PBE+D3(BJ) predicts that ordered MoS<sub>0.75</sub>Se<sub>0.75</sub>Te<sub>0.5</sub> [Pm] (-2% isotropic strain within the (001) plane) has an atomic volume of 19.2 Å3/atom. MACE-MPA-0 (machine-learned potential) gives thiospinel CuCr<sub>4</sub>FeS<sub>8</sub> an atomic volume of 17.4 Å3/atom. In experiments on CuCr4FeS8 (F-43m), the volume is 17.36 Å³/atom (diffraction). GGA-PBE gives Ta3FeS6 [P6322] (no spin) an atomic volume of 16.6 Å3/atom. SevenNet-l3i5 (machine-learned potential) gives SrAuBi [P6<sub>3</sub>/mmc] (+1% isotropic strain within the (10-10) plane) an atomic volume of 31.4 Å3/atom. Measurements on unstrained SrAuBi (P63/mmc) find a volume of 28.80 Å³/atom (diffraction). SCAN predicts that CrO [P4<sub>2</sub>/mmc] (+0.8% isotropic strain within the (001) plane) has an atomic volume of 11.6 Å3/atom. GGA-PBEsol predicts that Co3Pt3Al2 [Fmmm] has an atomic volume of 13.0 Å3/atom. PET-MAD-S 1.6+D3(BJ) (machine-learned potential) gives In<sub>2</sub>GaP<sub>2</sub>As [Imm2] an atomic volume of 24.3 Å3/atom. LDA gives Hg<sub>2</sub>O [Pn-3m] (at 2 gigapascals) an atomic volume of 21.2 Å3/atom. PET-OMat-S (machine-learned potential) gives BaFe<sub>2</sub>P<sub>2</sub> [I4/mmm] (-2% isotropic strain within the (100) plane) an atomic volume of 17.6 Å3/atom. As measured, unstrained BaFe2P2 (I4/mmm) has a volume of 18.35 Å³/atom (diffraction). GGA-PBE gives BiPb<sub>2</sub>NbO<sub>6</sub> [Pmm2] an atomic volume of 17.7 Å3/atom. GGA-PBE predicts that Tb<sub>4</sub>NiZn [F-43m] has an atomic volume of 24.7 Å3/atom. GGA-PBEsol gives IrNi<sub>3</sub>GeSi<sub>3</sub> [R3] (at 4.5 gigapascals) an atomic volume of 11.8 Å3/atom. r²SCAN predicts that Mg<sub>3</sub>Sb<sub>2</sub>P<sub>4</sub> [P-43m] has an atomic volume of 25.5 Å3/atom. GGA-PBE predicts that CsW<sub>2</sub>N<sub>6</sub> [Fd-3m] (at 5 gigapascals) has an atomic volume of 16.3 Å3/atom. rev-vdW-DF2 gives ZnGe<sub>2</sub>O<sub>3</sub> [P4/nmm] an atomic volume of 14.8 Å3/atom. r²SCAN predicts that B1 MgTe (+1% isotropic strain within the (001) plane) has an atomic volume of 26.7 Å3/atom. Experimentally, unstrained MgTe (P63mc) has a volume of 32.42 Å³/atom (diffraction). PBE+D4 predicts that CdSe [P-6m2] has an atomic volume of 23.8 Å3/atom. In the lab, CdSe (P63mc) shows a volume of 28.05 Å³/atom (diffraction). GGA-PBEsol gives Sr<sub>3</sub>CuFe<sub>2</sub>O<sub>6</sub> [P4/mmm] (-1.6% isotropic strain within the (001) plane) an atomic volume of 12.6 Å3/atom. PET-OMat-S (machine-learned potential) predicts that H<sub>4</sub>MgO<sub>2</sub>Cl<sub>2</sub> [C2/m] (remark: doubtful: it relaxed to a cell whose proportions differ from the given one's by over 8%) has an atomic volume of 14.0 Å3/atom. Measurements on it find a volume of 12.65 Å³/atom (298 K, diffraction). GGA-PBEsol gives Rb<sub>2</sub>OsCl<sub>3</sub>Br<sub>3</sub> [Fmm2] an atomic volume of 28.7 Å3/atom. LDA gives Fe<sub>2</sub>PtPd [Pmmm] an atomic volume of 12.9 Å3/atom. PBE+U predicts that Sr<sub>4</sub>NiV<sub>2</sub>O<sub>10</sub> [I4/mmm] has an atomic volume of 12.7 Å3/atom. GGA-PBE gives ordered Hf<sub>0.75</sub>Zr<sub>0.25</sub>O<sub>2</sub> [Amm2] (+0.5% uniaxial strain parallel to [001]) an atomic volume of 11.3 Å3/atom. PET-OMAD-S (machine-learned potential) gives ordered Sn<sub>0.5</sub>Ge<sub>0.5</sub> [I-4m2] (at 2 gigapascals) an atomic volume of 21.9 Å3/atom.